TPSS run on YLuV2O8 in I-4m2 (remark: doubtful: it includes the strain energy of another functional's geometry) finished: energy of mixing from LuVO4 and YVO4 in the I41/amd structure = 1.736 meV/atom
DFT (PBEsol) run on TiPt2Al in P4mm finished: resistivity times mean free path, ρλ (mean over directions) = 17.20 10⁻¹⁶ Ω m², resistivity times mean free path, ρλ (in the basal plane) = 23.87 10⁻¹⁶ Ω m², resistivity times mean free path, ρλ (along c) = 11.04 10⁻¹⁶ Ω m², Poisson's ratio (Hill average) = 0.380
rev-vdW-DF2 run on RhPt3 in Pm-3m finished: density of states within about 0.4 eV of the Fermi level = 1.622 states/eV per atom, energy of mixing from Pt and Rh in the Fm-3m structure = -15.32 meV/atom
DFT (PBEsol) run on BeZnSeTe in P3m1, (0001) in-plane biaxial strain of -1.5% finished: lowest optical phonon at the zone centre (negative if imaginary) = 57.12 cm⁻¹, mean lattice thermal conductivity at 300 K = 22.77 W/(m K), lattice thermal conductivity across the c axis at 300 K = 24.60 W/(m K), lattice thermal conductivity along the c axis at 300 K = 19.12 W/(m K), mean lattice thermal conductivity at 300 K with a single isotope of each element = 25.11 W/(m K)
HSE06@PBE run on BN in Fmm2 finished: calculated band gap = 4.62 eV [lab value: BN (hexagonal, P63/mmc): band gap = 5.96 eV (indirect)]
DFT (PBE) run on rock-salt CaS, (001) in-plane biaxial strain of +0.75% finished: calculated band gap = 2.64 eV [lab value: unstrained CaS (NaCl type, Fm-3m): band gap = 4.43 eV (single crystal, 2 K, indirect, X conduction band to Gamma valence band)]
DFT (PBEsol) run on bcc Cr, pressurized to 6 GPa finished: elastic constant C44 = 107.9 GPa, Poisson's ratio (Hill average) = 0.308, longitudinal speed of sound in a polycrystal = 7.883 km/s, transverse speed of sound in a polycrystal = 4.154 km/s, elastic Debye temperature = 623.8 K [lab value: Cr (A2 (bcc), Im-3m) at ambient pressure: transverse speed of sound = 3980 m/s, or 3.98 km/s (323 K); Cr (Im-3m) at ambient pressure: Poisson's ratio = 0.21 (polycrystal, 295 K), longitudinal speed of sound = 6.608 km/s (polycrystal, 293 K); Cr (bcc, Im-3m) at ambient pressure: C44 = 100.8 GPa (single crystal, 298 K, adiabatic), Debye temperature = 630 K]
DFT (PBEsol) run on alpha-LiGaO2 in R-3m finished: shear modulus (Hill average) = 81.39 GPa, Young's modulus (Hill average) = 202.8 GPa, elastic constant C11 = 334.2 GPa, elastic constant C12 = 98.16 GPa, elastic constant C13 = 42.39 GPa
SevenNet-0 (machine-learned potential) run on In2BPAs2 in I-4m2 (remark: without LO-TO splitting) finished: highest zone-center phonon frequency = 660 cm⁻¹
TPSS run on rock-salt CaTe in Fm-3m, (111) in-plane biaxial strain of -3% finished: energy relative to the unstrained cell = 13.44 meV/atom, mean in-plane stress, positive in tension = -2.205 GPa
r2SCAN meta-GGA run on ordered Zr0.5Hf0.5N in P-6m2 finished: formation energy = -1.88 eV per atom
DFT (PBE) run on Ca3MgO4 in Pm-3m finished: formation energy = -2.82 eV per atom